First-principles data

In experiments on EuIr2Si2 (I4/mmm), the Debye temperature is 270 K (single crystal, calorimetric, low-temperature specific heat). EuIr2Si2 (space group I4/mmm) was studied in optB88-vdW, where its longitudinal sound velocity equals 4.82 km/s, its shear wave velocity equals 2.87 km/s and its θ_Debye equals 364 K.

In the lab, ReB2 (P63/mmc) shows a Debye temperature of 738 K (polycrystal, 300 K, from elastic constants, resonant ultrasound spectroscopy). hexagonal ReB2 (space group P63/mmc) was studied in GGA-PBEsol, where its longitudinal sound velocity equals 7.58 km/s, its shear wave velocity equals 4.72 km/s and its θ_Debye equals 740 K.